LaPt6Ge3Si in P-6m2, Ni substituting for Pt (11-fold site), 1 in 18 by BEEF-vdW → substitutional energy 0.35 eV
orthorhombic ZrTi2N4 in Cmcm, Ga-on-Ti substitution (Ga_Ti), 1 out of 12 by PBEsol → substitutional energy 4.80 eV
Ta2Co6B in Fm-3m by HSE06 → maximum atom-resolved spin moment 0.955 μ_B
monoclinic Mn2Ag2AlS6 in C2/m, (010) surface plane, 15.2 Å thin film by PBEsol → mean nearest-neighbor separation 2.291 Å, film thickness (nucleus to nucleus) 13.72 Å, separation of the closest pair of atoms 2.203 Å
tetragonal MnFeNi2 in P4/mmm, neutral interstitial H (H_i), 32 atoms per supercell by r²SCAN+rVV10 → DOS near E_F (about ±0.4 eV) 0.668 states/eV per atom, total magnetic moment per cell 0.000 μ_B, maximum atom-resolved spin moment 3.590 μ_B
cubic MnFe3Au8Zn4 in Pm-3m by MS2 (remark: doubtful: it includes the strain energy of another functional's geometry) → ΔE_mix vs. Fm-3m MnAu2Zn and Fm-3m FeAu2Zn -3.674 meV atom⁻¹
cubic TaRu3B in Pm-3m, neutral Ta-on-Ru antisite (Ta_Ru), 35-site supercell, all Δμ = 0 relative to the elemental phases by PET-OMAD-S (machine-learned potential) → defect formation enthalpy ΔH_f 1.30 eV
tetragonal Pt9AuCu2 in P4/mmm, neutral missing Pt atom (v_Pt) (site 4 of 4), 48-site supercell, all Δμ = 0 relative to the elemental phases by PET-OMat-S (machine-learned potential) → defect formation enthalpy ΔH_f 1.12 eV
SrMg2O3 in Immm, (100) surface, 5.0 Å film by HISS+SOC → theoretical smallest direct gap 3.372 eV
WPd3Cu2 in P4/mmm, (110) surface, 3.9 Å film by PBEsol → DOS near E_F (about ±0.2 eV) 0.723 states/eV per atom
rhombohedral ScInSe2 in R3m, (11-20) surface plane, 3.8 Å thin film by PBEsol → surface energy per unit area 0.43 J m⁻²
orthorhombic CuZnAs in Cmc21, Si-on-As substitution (Si_As), 1 out of 8 by MS1 → DOS near E_F (about ±0.4 eV) 0.109 states/eV per atom
A15 Nb3Al in Pm-3n, Ag substituting for Nb, 1 in 24 by SevenNet-l3i5 (machine-learned potential) → substitutional energy 1.06 eV
monoclinic NiAg8In5 in Pm by BEEF-vdW → DOS near E_F (about ±0.4 eV) 0.349 states/eV per atom
rhombohedral Ag3CuCo2Sn2 in R-3m, Pt-on-Cu substitution (Pt_Cu), 1 out of 4 by HSEsol (remark: doubtful) → total magnetic moment per cell 15.45 μ_B
tetragonal MgHgSe2 in I-42d, (110) surface plane, 4.2 Å thin film by HSE06 → E_vac − E_VBM 6.40 eV
monoclinic Ru3Co3Ni2Al4 in P2/m, (100) surface plane, 18.2 Å thin film by HSE06 → net magnetization 0.50 μB/atom
tetragonal Sc4GeS3 in I4/mmm, (100) surface plane, 5.2 Å thin film by PBEsol → surface energy per unit area 0.74 J m⁻²
NaCl-type plutonium monobismuthide, (110) surface plane, 13.4 Å thin film by PBEsol (remark: not the ground state) → surface energy per unit area 1.00 J m⁻²
La2ZnSi in P21/m by r2SCAN → DOS near E_F (about ±0.4 eV) 0.864 states/eV per atom
rhombohedral CsHSe in R3m, (11-20) surface plane, 14.0 Å thin film by sX-LDA (remark: doubtful: it includes the strain energy of another functional's geometry) → surface energy per unit area 0.20 J m⁻²
tetragonal Ti2In5 in P4/mbm, (100) surface plane, 5.0 Å thin film by HSE06 → theoretical energy gap 0.00 eV; vs measured: bulk Ti2In5 (P4/mbm): band gap = 0 eV (metallic, no gap)
MgMnC2O6 in R-3 by r2SCAN → maximum atom-resolved spin moment 4.456 μ_B
tetragonal Sr4Ag in I4/m by r²SCAN+D3(BJ) → mean atomic volume 43.8 Å3/atom
LiMgPdSn-type CrFeCoGe, (110) surface plane, 6.0 Å thin film by PBEsol (remark: doubtful) → mean nearest-neighbor separation 2.368 Å, film thickness (nucleus to nucleus) 4.312 Å, separation of the closest pair of atoms 2.283 Å
tetragonal Ti3Ni5 in P4/mmm, (110) surface plane, 10.8 Å thin film by PBEsol → vacuum work function 4.39 eV
hexagonal Ti3Rh2In3 in P-62m, neutral missing In atom (v_In), 24-site supercell, all Δμ = 0 relative to the elemental phases by r2SCAN → defect formation enthalpy ΔH_f 2.09 eV
Zr3Mn3Ge2Si, film, in (10-10) orientation,, with a thickness of about 11 Å, orientation given in the ordered crystal's own axes by PBEsol → vacuum work function 3.65 eV
tetragonal LuCu2O4 in I41/a, Zn-on-Cu substitution (Zn_Cu), 1 out of 8 by BEEF-vdW (remark: doubtful: it includes the strain energy of another functional's geometry) → substitutional energy -1.19 eV
WMoRu5Co in Amm2, Ga substituting for Co, 1 in 4 by BEEF-vdW → DOS near E_F (about ±0.4 eV) 0.856 states/eV per atom
monoclinic Cs5F4Cl in C2/m, (110) surface plane, 8.1 Å thin film by LDA (remark: doubtful: it includes the strain energy of another functional's geometry) → surface energy per unit area 0.30 J m⁻²
RhPt3 in P4/mmm, (110) surface, 7.8 Å film by PBEsol → surface energy per unit area 2.34 J m⁻²